| crystal | symmetry | functional | result | experiment |
|---|---|---|---|---|
| FeNi4Al | C2/m, #12 | r2SCAN meta-GGA | largest spin magnetic moment in an atom-centered sphere 3.06 Bohr magnetons | - |
| La3MnC3 | Cmcm, #63 | r2SCAN meta-GGA | largest spin magnetic moment in an atom-centered sphere 0.71 Bohr magnetons | - |
| marcasite-type NiSe2 | Pnnm | r2SCAN meta-GGA | largest spin magnetic moment in an atom-centered sphere 1.18 Bohr magnetons; ΔE (lowest non-altermagnetic order minus lowest altermagnetic order) -22 meV per magnetic atom | - |
| CaV2O4 | Fddd, #70 | r2SCAN+U | largest spin magnetic moment in an atom-centered sphere 1.55 Bohr magnetons; ΔE (lowest non-altermagnetic order minus lowest altermagnetic order) -3.5 meV per magnetic atom | CaV2O4 (antiferromagnetic low-temperature phase, P21/c): ordered moment = 1.06 μB (for V, neutron powder diffraction) |
| CaMg14NiO16 | P4/mmm, #123 | r2SCAN+U | largest spin magnetic moment in an atom-centered sphere 1.68 Bohr magnetons | - |
| HfVGa | I4/mmm, #139 | r2SCAN meta-GGA | largest spin magnetic moment in an atom-centered sphere 1.49 Bohr magnetons; ΔE (lowest non-altermagnetic order minus lowest altermagnetic order) -13 meV per magnetic atom | - |
| CrNi5Al6 | Cmmm, #65 | r2SCAN meta-GGA | largest spin magnetic moment in an atom-centered sphere 3.03 Bohr magnetons | - |
| VFeNiGa | I-4m2, #119 | r2SCAN meta-GGA | largest spin magnetic moment in an atom-centered sphere 2.10 Bohr magnetons | - |
| Cs2Gd2TeS3 | P3m1 | r2SCAN+rVV10 | largest spin magnetic moment in an atom-centered sphere 6.98 Bohr magnetons | - |
| Ti4VO8 | P1, #1 | r2SCAN+U | largest spin magnetic moment in an atom-centered sphere 1.87 Bohr magnetons | - |
| MnCoAs2 | Pmc21, #26 | r2SCAN meta-GGA | largest spin magnetic moment in an atom-centered sphere 3.26 Bohr magnetons; ΔE (lowest non-altermagnetic order minus lowest altermagnetic order) -18 meV per magnetic atom | - |
| Hf2VAl3 | R-3m, #166 | r2SCAN meta-GGA | largest spin magnetic moment in an atom-centered sphere 1.91 Bohr magnetons | - |
| Sc6Co2Bi | Immm, #71 | r2SCAN meta-GGA | largest spin magnetic moment in an atom-centered sphere 0.60 Bohr magnetons | - |
| Sr4CoRe2O12 | R-3m, #166 | r2SCAN+U | largest spin magnetic moment in an atom-centered sphere 2.62 Bohr magnetons | - |
| LiTlMnCl6 | P312, #149 | r2SCAN+U+rVV10 | largest spin magnetic moment in an atom-centered sphere 4.45 Bohr magnetons | - |
| Sr2InRuO6 | Fm-3m | r2SCAN meta-GGA | largest spin magnetic moment in an atom-centered sphere 1.57 Bohr magnetons | - |
| Cu2CrS4 | Imma, #74 | r2SCAN meta-GGA | largest spin magnetic moment in an atom-centered sphere 2.54 Bohr magnetons; ΔE (lowest non-altermagnetic order minus lowest altermagnetic order) -43 meV per magnetic atom | - |
| YMn2C2 | Fddd | r2SCAN meta-GGA | largest spin magnetic moment in an atom-centered sphere 1.88 Bohr magnetons; ΔE (lowest non-altermagnetic order minus lowest altermagnetic order) -114 meV per magnetic atom | - |
| Ce2ReC2 | Pnma, #62 | r2SCAN meta-GGA | largest spin magnetic moment in an atom-centered sphere 0.60 Bohr magnetons; ΔE (lowest non-altermagnetic order minus lowest altermagnetic order) -16 meV per magnetic atom | - |
| ScFeIn5 | P4/mmm, #123 | r2SCAN meta-GGA | largest spin magnetic moment in an atom-centered sphere 2.54 Bohr magnetons | - |
| Mn2Sn3O8 | C2/m | r2SCAN+U | largest spin magnetic moment in an atom-centered sphere 4.14 Bohr magnetons | - |
| Mn8O13F3 | Pm | r2SCAN+U | largest spin magnetic moment in an atom-centered sphere 3.30 Bohr magnetons | - |
| MgMn3Se4 | Pmn21, #31 | r2SCAN+rVV10 | largest spin magnetic moment in an atom-centered sphere 4.26 Bohr magnetons; ΔE (lowest non-altermagnetic order minus lowest altermagnetic order) -1.5 meV per magnetic atom | - |
| LiMnPaSe4 | Imma, #74 | r2SCAN+rVV10 | largest spin magnetic moment in an atom-centered sphere 4.33 Bohr magnetons; ΔE (lowest non-altermagnetic order minus lowest altermagnetic order) -9.4 meV per magnetic atom | - |